With r²SCAN, we obtain for Zn2CdMgTe4 [#121] an incompressibility of 44 GPa.
Calculations on Ti5Sc3N8 [#166] with r²SCAN yield an incompressibility of 264 GPa.
With r²SCAN, we obtain for Fe13Zn3 [Amm2] an incompressibility of 154 GPa.
Calculations on Be3Mn [#123] with r²SCAN yield an incompressibility of 123 GPa.
Calculations on La2Ni4AlSi3 [P-4m2] with r²SCAN yield an incompressibility of 125 GPa.
With r²SCAN, we obtain for Sn6V6Y [#191] an incompressibility of 129 GPa.
With r²SCAN, we obtain for AlY5Se4 [#87] an incompressibility of 72 GPa.
With r²SCAN, we obtain for AlMnZr [#38] an incompressibility of 98 GPa.
Calculations on alpha-As2Te3 [C2/m] with r²SCAN+rVV10 yield an incompressibility of 26 GPa. Measurements on it find a bulk modulus of 24 GPa (powder, high-pressure X-ray diffraction).
Calculations on chalcopyrite silver aluminium diselenide with r²SCAN yield an incompressibility of 59 GPa.
Calculations on V5As3 [#193] with r²SCAN yield an incompressibility of 122 GPa.
With r²SCAN, we obtain for double perovskite PtZnLa2O6 an incompressibility of 165 GPa.
With r²SCAN, we obtain for Mg2Sr2P3 [#12] an incompressibility of 55 GPa.
Calculations on ThLaH4 [#123] with r²SCAN yield an incompressibility of 80 GPa.
Calculations on Rh3Co2La2B4 [#69] with r²SCAN yield an incompressibility of 184 GPa.
Calculations on KZrS2F [P21/m] with r²SCAN+rVV10 yield an incompressibility of 36 GPa.